Benchmark for SmRh3B2 (P6/mmm)

Volume
- calculated, r2SCAN: 13.29 Å³/atom
- calculated, PBE: 13.47 Å³/atom
- experiment: 13.25 Å³/atom (diffraction)